Simulation summary

DFT (PBEsol) predicts that half-Heusler TiNiSn [F-43m] has a lattice constant a of 5.870 Å. As measured, TiNiSn (F-43m) has a = 5.93 Å (half-Heusler, powder).

HSE06 hybrid DFT gives Hf5Sn3 [P63/mcm] a volume of 22 Å³/atom. As measured, it has a volume of 21.79 Å³/atom (diffraction).